formula & space group & case & experiment & method & remark & result \\
\hline
Gd$_{3}$LiGeS$_{7}$ & P6$_{3}$, #173 & - & a = 9.9, c = 5.753 Å (hexagonal) & PBE+U & - & unit cell dimension a 9.938 angstrom; lattice parameter c 5.893 angstrom \\
Na5Cl3I2 & C2/m & -1% biaxial strain in the (001) plane & - & PBE & - & unit cell dimension a 13.96 angstrom; b lattice parameter 4.241 angstrom; lattice parameter c 10.60 angstrom; ρ 2.877 g/cm³; mean nearest-neighbour distance 2.893 angstrom; min. Na–1NN distance 2.798 angstrom \\
Mn$_{3}$Lu$_{2}$Sb$_{3}$O$_{14}$ & C2/m, #12 & - & - & PBE+U & - & unit cell dimension a 12.46 angstrom; b lattice parameter 7.307 angstrom; lattice parameter c 7.191 angstrom; ∠(a, c) of the conventional cell 124.6 deg \\
β-CrPO$_{4}$ & Cmcm, #63 & +3% (001) biaxial strain & CrPO4 (Cmcm): a = 5.165, b = 7.75, c = 6.131 Å (on the paper's own axes) & r2SCAN & not the ground state & unit cell dimension a 5.325 angstrom; b lattice parameter 8.009 angstrom; lattice parameter c 6.005 angstrom; ρ 3.812 g/cm³; mean nearest-neighbour distance 1.610 angstrom; min. P–1NN distance 1.507 angstrom \\
EuTiO3 & Pm-3m & - & a = 3.897 Å (perovskite, cubic or pseudocubic cell), density = 6.952 g/cm³ (perovskite type, X-ray cell volume) & PBE & - & unit cell dimension a 3.928 angstrom; ρ 6.792 g/cm³; mean nearest-neighbour distance 2.127 angstrom \\
antiperovskite Sr3PbO & Pm-3m & - & a = 5.151 Å (cubic antiperovskite) & r2SCAN & - & unit cell dimension a 5.173 angstrom; ρ 5.830 g/cm³; mean nearest-neighbour distance 2.801 angstrom \\
ordered InSe$_{0.75}$S$_{0.25}$ & P3m1, #156 & ε_[1-100] = +0.5%, uniaxial & - & PBE+D3(BJ) & - & unit cell dimension a 4.001 angstrom; lattice parameter c 16.40 angstrom; ρ 5.339 g/cm³; mean nearest-neighbour distance 2.625 angstrom; min. S–1NN distance 2.559 angstrom; d$_{max}$ from S to its first coordination shell 2.562 angstrom \\
NiPd$_{3}$Ge$_{2}$Si$_{2}$ & Pm, #6 & ε_[100] = -0.75%, uniaxial & - & PBE & - & unit cell dimension a 5.555 angstrom; b lattice parameter 3.527 angstrom; lattice parameter c 6.178 angstrom; ρ 7.947 g/cm³; mean nearest-neighbour distance 2.426 angstrom; min. Ni–1NN distance 2.404 angstrom \\
ordered Cs$_{0.5}$Rb$_{0.5}$SrCl$_{3}$ & Amm2, #38 & -0.5% (001) biaxial strain & - & r2SCAN & - & unit cell dimension a 10.77 angstrom; b lattice parameter 4.306 angstrom; lattice parameter c 14.32 angstrom; ρ 3.032 g/cm³; mean nearest-neighbour distance 2.980 angstrom; min. Sr–1NN distance 2.849 angstrom \\
LiCu3 & I4/mmm & -0.5% biaxial strain in the (110) plane & - & PBE & - & unit cell dimension a 3.647 angstrom; lattice parameter c 7.309 angstrom; ρ 6.749 g/cm³; mean nearest-neighbour distance 2.567 angstrom; min. Cu–1NN distance 2.567 angstrom; d$_{max}$ from Cu to its first coordination shell 2.590 angstrom \\
ordered In$_{0.75}$Ga$_{0.25}$N & P3m1, #156 & -0.5% (0001) biaxial strain & - & PBEsol & - & unit cell dimension a 3.431 angstrom; lattice parameter c 22.56 angstrom; ρ 6.792 g/cm³; mean nearest-neighbour distance 2.068 angstrom; min. Ga–1NN distance 1.926 angstrom; d$_{max}$ from Ga to its first coordination shell 2.059 angstrom \\
InAlO3 & R3c & -1% biaxial strain in the (0001) plane & - & PBEsol & - & unit cell dimension a 5.099 angstrom; lattice parameter c 13.44 angstrom; ρ 6.250 g/cm³; mean nearest-neighbour distance 1.925 angstrom; min. In–1NN distance 2.094 angstrom; d$_{max}$ from In to its first coordination shell 2.276 angstrom \\
SiO2 & P6222 & -2.4% biaxial strain in the (0001) plane & unstrained SiO2 (β-quartz, P6222): a = 5, c = 5.5 Å, density = 2.53 g/cm³ (high-temperature form) & PBEsol & - & unit cell dimension a 4.958 angstrom; lattice parameter c 5.714 angstrom; ρ 2.461 g/cm³; mean nearest-neighbour distance 1.610 angstrom; min. O–1NN distance 1.610 angstrom; d$_{max}$ from O to its first coordination shell 1.610 angstrom \\
ordered Hf$_{0.2}$Ti$_{0.8}$Se$_{2}$ & P-3m1, #164 & ε_[1-100] = -1.5%, uniaxial & - & PBE+D3(BJ) & - & unit cell dimension a 3.497 angstrom; lattice parameter c 29.49 angstrom; ρ 6.111 g/cm³; mean nearest-neighbour distance 2.556 angstrom; min. Se–1NN distance 2.538 angstrom; d$_{max}$ from Se to its first coordination shell 2.633 angstrom \\
barium copper fluoride (BaCuF$_{4}$) & Cmc2$_{1}$, #36 & ε_[100] = -2%, uniaxial & BaCuF4 (Cmc21): a = 4.476, b = 13.972, c = 5.551 Å (diffraction, on the paper's own axes) & PBEsol & - & unit cell dimension a 4.260 angstrom; b lattice parameter 14.05 angstrom; lattice parameter c 5.637 angstrom; ρ 5.450 g/cm³; mean nearest-neighbour distance 2.084 angstrom; min. Cu–1NN distance 1.932 angstrom \\
Pb3Se2Te & C2/m & +1% biaxial strain in the (001) plane & - & LDA & - & unit cell dimension a 19.18 angstrom; b lattice parameter 4.396 angstrom; lattice parameter c 8.643 angstrom; ρ 8.522 g/cm³; mean nearest-neighbour distance 3.046 angstrom; min. Te–1NN distance 3.156 angstrom \\
Ge5Se2Te3 & R-3m & - & - & r2SCAN & - & unit cell dimension a 4.127 angstrom; lattice parameter c 50.36 angstrom; ρ 6.061 g/cm³; mean nearest-neighbour distance 2.903 angstrom; min. Se–1NN distance 2.843 angstrom; d$_{max}$ from Se to its first coordination shell 2.847 angstrom \\
zirconium aluminum carbide (Zr$_{5}$Al$_{2}$C$_{3}$) & R-3m, #166 & -0.5% (0001) biaxial strain & - & PBEsol & - & unit cell dimension a 3.285 angstrom; lattice parameter c 51.56 angstrom; ρ 5.646 g/cm³; mean nearest-neighbour distance 2.419 angstrom; min. C–1NN distance 2.234 angstrom; d$_{max}$ from C to its first coordination shell 2.360 angstrom \\
ordered Hf$_{0.5}$Ti$_{0.5}$O$_{2}$ & I-4m2, #119 & +1% (110) biaxial strain & unstrained Hf0.5Ti0.5O2 (Pbcn): density = 7.21 g/cm³ & LDA & - & unit cell dimension a 3.850 angstrom; lattice parameter c 10.06 angstrom; ρ 6.465 g/cm³; mean nearest-neighbour distance 1.968 angstrom; min. Ti–1NN distance 1.961 angstrom; d$_{max}$ from Ti to its first coordination shell 1.962 angstrom \\
yttrium oxide (Y$_{2}$O$_{3}$) & R-3c, #167 & -0.75% (0001) biaxial strain & unstrained Y2O3 (cubic, Ia-3): density = 5.03 g/cm³ (theoretical density) & PBE & - & unit cell dimension a 5.760 angstrom; lattice parameter c 15.30 angstrom; ρ 5.116 g/cm³; mean nearest-neighbour distance 2.234 angstrom; min. O–1NN distance 2.234 angstrom; d$_{max}$ from O to its first coordination shell 2.362 angstrom \\
copper cobalt indium oxide (CuCo$_{2}$InO$_{4}$) & C2/m, #12 & -1% (001) biaxial strain & - & PBEsol & - & unit cell dimension a 12.24 angstrom; b lattice parameter 2.814 angstrom; lattice parameter c 4.916 angstrom; ρ 7.108 g/cm³; mean nearest-neighbour distance 1.932 angstrom; min. Cu–1NN distance 2.016 angstrom \\
Ti3C2Ge & P63/mmc & -3% uniaxial strain along [1-100] & unstrained Ti3C2Ge (P63/mmc): a = 3.07, c = 17.76 Å, density = 5.55 g/cm³ (theoretical density from lattice parameters) & PBEsol & - & unit cell dimension a 3.003 angstrom; lattice parameter c 17.85 angstrom; ρ 5.623 g/cm³; mean nearest-neighbour distance 2.174 angstrom; min. Ti–1NN distance 2.046 angstrom; d$_{max}$ from Ti to its first coordination shell 2.177 angstrom \\
palladium silicide (Pd$_{2}$Si) & P6$_{3}$/mmc, #194 & - & Pd2Si (P-62m): density = 9.59 g/cm³ & r2SCAN & - & unit cell dimension a 4.163 angstrom; lattice parameter c 5.659 angstrom; ρ 9.423 g/cm³; mean nearest-neighbour distance 2.532 angstrom \\
NiHgF3 & Pm-3m & spins alternating (001) planes & - & PBEsol & - & unit cell dimension a 3.993 angstrom; ρ 8.251 g/cm³; mean nearest-neighbour distance 2.158 angstrom \\
ordered Sn$_{0.5}$Ge$_{0.5}$ & Fmmm, #69 & +1.5% (001) biaxial strain & - & PBE & - & unit cell dimension a 5.565 angstrom; b lattice parameter 6.193 angstrom; lattice parameter c 11.38 angstrom; ρ 6.481 g/cm³; mean nearest-neighbour distance 2.751 angstrom; min. Sn–1NN distance 2.869 angstrom \\
ordered In$_{0.5}$Ga$_{0.5}$N & P3m1, #156 & - & - & PBE & - & unit cell dimension a 3.393 angstrom; lattice parameter c 5.554 angstrom; ρ 6.375 g/cm³; mean nearest-neighbour distance 2.016 angstrom; min. In–1NN distance 2.122 angstrom; d$_{max}$ from In to its first coordination shell 2.193 angstrom \\
TaSiC$_{2}$ & P3m1, #156 & 3 GPa & - & PBEsol & - & unit cell dimension a 3.197 angstrom; lattice parameter c 16.26 angstrom; ρ 8.067 g/cm³; mean nearest-neighbour distance 1.949 angstrom; min. Si–1NN distance 1.867 angstrom; d$_{max}$ from Si to its first coordination shell 1.959 angstrom \\
europium cerium oxide (Eu$_{3}$CeO$_{4}$) & Amm2, #38 & 15 GPa & - & PBE & - & unit cell dimension a 3.698 angstrom; b lattice parameter 7.379 angstrom; lattice parameter c 10.43 angstrom; ρ 7.698 g/cm³; mean nearest-neighbour distance 2.235 angstrom; mean bond length between the Eu site and its 4 nearest neighbours 2.273 angstrom \\
double perovskite TaLa$_{2}$LiO$_{6}$ & - & - & a = 5.621, b = 5.776 Å (powder X-ray diffraction, on the paper's own axes) & PBEsol & - & unit cell dimension a 5.584 angstrom; b lattice parameter 5.759 angstrom; lattice parameter c 9.645 angstrom; ρ 7.339 g/cm³; mean nearest-neighbour distance 2.079 angstrom; ∠(a, c) of the conventional cell 125.0 deg \\
ordered Sn$_{0.5}$Ge$_{0.5}$O$_{2}$ & Pnc2, #30 & - & - & PBEsol & - & unit cell dimension a 5.022 angstrom; b lattice parameter 4.559 angstrom; lattice parameter c 5.540 angstrom; ρ 6.686 g/cm³; mean nearest-neighbour distance 1.906 angstrom \\
ordered Zr$_{0.25}$Ti$_{0.75}$O$_{2}$ & P2/m, #10 & -3% (010) biaxial strain & - & r2SCAN & - & unit cell dimension a 4.514 angstrom; b lattice parameter 3.111 angstrom; lattice parameter c 9.049 angstrom; ρ 4.742 g/cm³; mean nearest-neighbour distance 1.926 angstrom; min. O–1NN distance 1.899 angstrom \\
ordered Cd$_{0.5}$Zn$_{0.5}$Te & P3m1, #156 & - & - & PBEsol & - & unit cell dimension a 4.422 angstrom; lattice parameter c 14.66 angstrom; ρ 5.794 g/cm³; mean nearest-neighbour distance 2.693 angstrom \\